{"compound": "tetragonal La1 O7 Rb1 Ta2", "space_group": "#123", "system": "+2% (110) biaxial strain", "method": "DFT-r2SCAN", "lattice constant a [Å]": 3.898, "lattice constant c [Å]": 11.47, "density [g/cm³]": 6.657, "mean distance to the nearest neighbour [Å]": 2.120, "shortest distance from Ta to its first shell of neighbours [Å]": 1.793, "longest distance from Ta to its first shell of neighbours [Å]": 1.996, "measured": "unstrained La1 O7 Rb1 Ta2 (P4/mmm): a = 3.881, c = 11.121 Å (powder X-ray diffraction)"}
{"compound": "tetragonal Co1 Fe2 Mn1 Ni8", "space_group": "#123", "method": "DFT-PBE", "lattice constant a [Å]": 3.543, "lattice constant c [Å]": 10.70, "density [g/cm³]": 8.599, "mean distance to the nearest neighbour [Å]": 2.494, "shortest distance from Fe to its first shell of neighbours [Å]": 2.490, "longest distance from Fe to its first shell of neighbours [Å]": 2.514}
{"compound": "brookite TiO2", "space_group": "#61", "system": "uniaxial strain ∥ [010]: -3%", "method": "DFT-PBE", "lattice constant a [Å]": 5.240, "lattice constant b [Å]": 8.986, "lattice constant c [Å]": 5.558, "density [g/cm³]": 4.054, "mean distance to the nearest neighbour [Å]": 1.884, "shortest distance from O to its first shell of neighbours [Å]": 1.866, "measured": "TiO2 (Pbca): a = 5.145, b = 9.184, c = 5.447 Å (diffraction, on the paper's own axes); unstrained TiO2 (brookite, Pbca): density 4 g/cm³ (arkansite variety, rounded value)"}
{"compound": "Ba2TaSnO6", "space_group": "P4/mmm", "system": "+1.5% biaxial strain in the (001) plane", "method": "DFT-PBEsol", "lattice constant a [Å]": 4.165, "lattice constant c [Å]": 16.39, "density [g/cm³]": 7.828, "mean distance to the nearest neighbour [Å]": 2.221, "strain normal to the (001) plane [%]": -0.752}
{"compound": "trigonal Al2 O6 Sc1 Y1", "space_group": "#164", "system": "external pressure of 10 GPa", "method": "DFT-PBE", "lattice constant a [Å]": 3.302, "lattice constant c [Å]": 11.40, "density [g/cm³]": 4.377, "mean distance to the nearest neighbour [Å]": 1.909, "shortest distance from O to its first shell of neighbours [Å]": 1.821, "longest distance from O to its first shell of neighbours [Å]": 1.906}
{"compound": "tetragonal Ba1 Mn9 Sn4", "space_group": "#140", "method": "DFT-PBE", "lattice constant a [Å]": 8.808, "lattice constant c [Å]": 12.76}
{"compound": "θ-Al2O3", "space_group": "C2/m", "system": "+2% biaxial strain in the (001) plane", "method": "DFT-PBE", "lattice constant a [Å]": 12.17, "lattice constant b [Å]": 3.000, "lattice constant c [Å]": 5.626, "density [g/cm³]": 3.403, "mean distance to the nearest neighbour [Å]": 1.812, "shortest distance from O to its first shell of neighbours [Å]": 1.772, "measured": "Al2O3 (C2/m): a = 11.86, c = 5.63 Å (powder, X-ray diffraction, on the paper's own axes); unstrained Al2O3 (θ, C2/m): density 3600 kg/m³ (approximate value)"}
{"compound": "orthorhombic Ga4 Mo1", "space_group": "#71", "system": "external pressure of 4 GPa", "method": "DFT-PBEsol", "lattice constant a [Å]": 3.792, "lattice constant b [Å]": 5.846, "lattice constant c [Å]": 7.353, "density [g/cm³]": 7.636, "mean distance to the nearest neighbour [Å]": 2.417, "shortest distance from Mo to its first shell of neighbours [Å]": 2.784}
{"compound": "trigonal Hf2 Mo1 N4 Zr1", "space_group": "#156", "system": "external pressure of 7.5 GPa", "method": "DFT-PBEsol", "lattice constant a [Å]": 3.008, "lattice constant c [Å]": 11.31, "density [g/cm³]": 11.24, "mean distance to the nearest neighbour [Å]": 2.219, "shortest distance from Zr to its first shell of neighbours [Å]": 2.288, "longest distance from Zr to its first shell of neighbours [Å]": 2.302}
{"compound": "orthorhombic Co1 Fe2", "space_group": "#69", "system": "-2% (001) biaxial strain", "method": "DFT-PBE", "lattice constant a [Å]": 2.783, "lattice constant b [Å]": 3.960, "lattice constant c [Å]": 12.23, "density [g/cm³]": 8.410, "mean distance to the nearest neighbour [Å]": 2.420, "shortest distance from Fe to its first shell of neighbours [Å]": 2.420}
{"compound": "tetragonal O2 S1 W1", "space_group": "#123", "method": "DFT-PBE", "lattice constant a [Å]": 3.818, "lattice constant c [Å]": 4.768, "density [g/cm³]": 5.923, "mean distance to the nearest neighbour [Å]": 2.028}
{"compound": "β-PbF2", "system": "+1.5% (111) biaxial strain", "method": "DFT-PBEsol", "lattice constant a [Å]": 5.918, "density [g/cm³]": 7.864, "mean distance to the nearest neighbour [Å]": 2.531, "shortest distance from F to its first shell of neighbours [Å]": 2.531, "longest distance from F to its first shell of neighbours [Å]": 2.573, "strain normal to the (111) plane [%]": -1.695, "measured": "unstrained PbF2 (fluorite, Fm-3m): density 7.79 g/cm³ (300 K, X-ray density); unstrained PbF2 (β, fluorite, Fm-3m): a = 5.94 Å"}
{"compound": "tetragonal Co2 Ni1 Ru1", "space_group": "#123", "system": "external pressure of 6 GPa", "method": "DFT-PBE", "lattice constant a [Å]": 2.948, "lattice constant c [Å]": 5.314, "density [g/cm³]": 9.983, "mean distance to the nearest neighbour [Å]": 2.446, "mean distance from the Co site to its 14 nearest neighbours [Å]": 2.635}
{"compound": "WMo3N2", "space_group": "C2/m", "system": "+1% biaxial strain in the (010) plane", "method": "DFT-r2SCAN", "lattice constant a [Å]": 9.287, "lattice constant b [Å]": 4.214, "lattice constant c [Å]": 8.488, "density [g/cm³]": 11.23, "mean distance to the nearest neighbour [Å]": 2.120, "shortest distance from N to its first shell of neighbours [Å]": 2.113}
{"compound": "B1 HfN", "method": "DFT-PBE", "lattice constant a [Å]": 4.544, "density [g/cm³]": 13.63, "mean distance to the nearest neighbour [Å]": 2.272, "shortest distance from N to its first shell of neighbours [Å]": 2.272, "longest distance from N to its first shell of neighbours [Å]": 2.272, "measured": "a = 4.525 Å (rock-salt), density 14 g/cm³ (theoretical density)"}
{"compound": "InGaAsSb", "space_group": "Pmm2", "system": "+1.6% biaxial strain in the (100) plane", "method": "DFT-PBEsol", "lattice constant a [Å]": 4.244, "lattice constant b [Å]": 4.396, "lattice constant c [Å]": 6.223, "density [g/cm³]": 5.452, "mean distance to the nearest neighbour [Å]": 2.600, "shortest distance from Sb to its first shell of neighbours [Å]": 2.666}
{"compound": "orthorhombic Ba1 O6 Pb1 Zr2", "space_group": "#25", "method": "DFT-PBEsol", "lattice constant a [Å]": 4.155, "lattice constant b [Å]": 5.887, "lattice constant c [Å]": 5.937, "density [g/cm³]": 7.123, "mean distance to the nearest neighbour [Å]": 2.167}
{"compound": "hexagonal As7 Mn3 Ni6 Pd5", "space_group": "#174", "method": "DFT-PBE", "lattice constant a [Å]": 9.708, "lattice constant c [Å]": 3.619}
{"compound": "AuSn8Sb", "space_group": "C222", "method": "DFT-PBE", "lattice constant a [Å]": 6.668, "lattice constant b [Å]": 12.51, "lattice constant c [Å]": 6.793, "density [g/cm³]": 7.435, "mean distance to the nearest neighbour [Å]": 2.950, "shortest distance from Au to its first shell of neighbours [Å]": 2.920}
{"compound": "B2 CoTi", "space_group": "Pm-3m", "method": "DFT-PBE", "lattice constant a [Å]": 2.985, "density [g/cm³]": 6.670, "mean distance to the nearest neighbour [Å]": 2.585, "measured": "a = 2.995 Å (CsCl type)"}
{"compound": "ZrSnO4", "space_group": "C2", "method": "DFT-r2SCAN", "lattice constant a [Å]": 10.50, "lattice constant b [Å]": 5.737, "lattice constant c [Å]": 9.870, "density [g/cm³]": 3.066, "mean distance to the nearest neighbour [Å]": 1.944, "β of the conventional cell [°]": 93.46}
{"compound": "hcp Ru", "method": "DFT-PBE", "lattice constant a [Å]": 2.721, "lattice constant c [Å]": 4.286, "density [g/cm³]": 12.21, "mean distance to the nearest neighbour [Å]": 2.657, "measured": "a = 2.704, c = 4.279 Å (293 K, graphical extrapolation from 303 K, X-ray diffraction), density 12.2 g/cm³ (hexagonal close packed)"}
{"compound": "rhombohedral C3 N1 Ti4", "space_group": "#166", "system": "-3% (0001) biaxial strain", "method": "DFT-PBE", "lattice constant a [Å]": 2.960, "lattice constant c [Å]": 30.34, "density [g/cm³]": 5.227, "mean distance to the nearest neighbour [Å]": 2.111, "shortest distance from C to its first shell of neighbours [Å]": 2.097, "longest distance from C to its first shell of neighbours [Å]": 2.148}
{"compound": "monoclinic Nb1 S3 Se1 W1", "space_group": "#12", "system": "+0.75% (100) biaxial strain", "method": "PBE+D3(BJ)", "lattice constant a [Å]": 24.91, "lattice constant b [Å]": 3.284, "lattice constant c [Å]": 5.691, "density [g/cm³]": 6.612, "mean distance to the nearest neighbour [Å]": 2.445, "shortest distance from Se to its first shell of neighbours [Å]": 2.548}
{"compound": "tetragonal Ga2 La1 O6 Y1", "space_group": "#123", "system": "external pressure of 6 GPa", "method": "DFT-PBEsol", "lattice constant a [Å]": 3.791, "lattice constant c [Å]": 7.576, "density [g/cm³]": 7.063, "mean distance to the nearest neighbour [Å]": 2.044, "shortest distance from O to its first shell of neighbours [Å]": 1.871, "longest distance from O to its first shell of neighbours [Å]": 1.917}
{"compound": "orthorhombic Co4 Gd1 Ge2 Sn4", "space_group": "#42", "method": "PBE+U", "lattice constant a [Å]": 9.058, "lattice constant b [Å]": 9.084, "lattice constant c [Å]": 9.593}
{"compound": "Sn2Si6C7Ge", "space_group": "P3m1", "system": "+2.4% biaxial strain in the (0001) plane", "method": "DFT-PBE", "lattice constant a [Å]": 3.366, "lattice constant c [Å]": 22.04, "density [g/cm³]": 4.322, "mean distance to the nearest neighbour [Å]": 1.982, "shortest distance from Ge to its first shell of neighbours [Å]": 2.285, "longest distance from Ge to its first shell of neighbours [Å]": 2.405}
{"compound": "RhCo2Ag", "space_group": "P3m1", "method": "DFT-PBEsol", "lattice constant a [Å]": 2.647, "lattice constant c [Å]": 8.565, "density [g/cm³]": 10.50, "mean distance to the nearest neighbour [Å]": 2.497}
{"compound": "Pt3 S2 Se4", "system": "2D form", "method": "DFT-PBE", "lattice constant a [Å]": 6.379, "lattice constant b [Å]": 11.06, "mean distance to the nearest neighbour [Å]": 2.460, "height between the outermost atoms [Å]": 2.671}
{"compound": "monoclinic Pd1 Pt3 Si4", "space_group": "#6", "system": "uniaxial strain ∥ [100]: +1%", "method": "DFT-PBE", "lattice constant a [Å]": 5.704, "lattice constant b [Å]": 3.577, "lattice constant c [Å]": 6.019, "density [g/cm³]": 10.87, "mean distance to the nearest neighbour [Å]": 2.446, "shortest distance from Si to its first shell of neighbours [Å]": 2.436}
{"compound": "orthorhombic Al3 Co1 Cu2", "space_group": "#42", "system": "external pressure of 5 GPa", "method": "DFT-PBEsol", "lattice constant a [Å]": 4.613, "lattice constant b [Å]": 8.808, "lattice constant c [Å]": 7.544, "density [g/cm³]": 5.785, "mean distance to the nearest neighbour [Å]": 2.407, "shortest distance from Co to its first shell of neighbours [Å]": 2.506}
{"compound": "YScAl2N4", "space_group": "Pmm2", "system": "Pmm2 order with 62% unlike pairs", "method": "DFT-PBEsol", "lattice constant a [Å]": 3.273, "lattice constant b [Å]": 4.171, "lattice constant c [Å]": 6.719, "density [g/cm³]": 4.414, "mean distance to the nearest neighbour [Å]": 2.019}